{"compound": "Ta2VC3", "space_group": "No. 139", "method": "PBE", "remark": "doubtful: it includes the strain energy of another functional's geometry", "formation energy [eV atom⁻¹]": -0.57}
{"compound": "Nb6Fe7", "space_group": "R-3m", "method": "r2SCAN", "mean density of states in a window of roughly ±0.4 eV centred on EF [states/eV per atom]": 0.912, "DOS spin polarization near EF [%]": 10.99, "largest on-site spin moment [μB]": 2.723}
{"compound": "chalcopyrite cadmium germanium arsenide", "system": "(110) surface plane, slab thickness = 4.2 Å", "measured": "bulk CdGeAs2 (I-42d): band gap 0.53 eV", "method": "PW91", "computed energy band gap [eV]": 1.00}
{"compound": "Bi2Sb2SeSTe4", "system": "neutral point defect V_{Te} (site 4 of 4) in a sheet, 20 atoms per supercell", "method": "PBE", "remark": "doubtful", "ionization potential (IP) [eV]": 5.29}